Simulation summary

Formula & Space group & measured & Method & Result \\
\hline
Sr2HfNbO6 & P4/mmm & - & GGA-PBE & bulk modulus K 165 GPa \\
cubic GeSe & - & GeSe (Pnma): volume 22.91 Å³/atom (diffraction) & GGA-PBEsol & average volume per atom 21.4 Å³ per atom \\